{"compound": "Ga2AlPAs2", "space_group": "Imm2", "system": "(001) in-plane biaxial strain of +0.5%", "method": "DFT (PBE)", "cell volume per atom [A^3/atom]": 22.8}
{"compound": "B11 TiCu", "system": "at p = 3 GPa", "method": "DFT (PBE)", "cell volume per atom [A^3/atom]": 14.1, "observed": "TiCu (P4/nmm) at ambient pressure: volume = 14.22 Å³/atom (diffraction)"}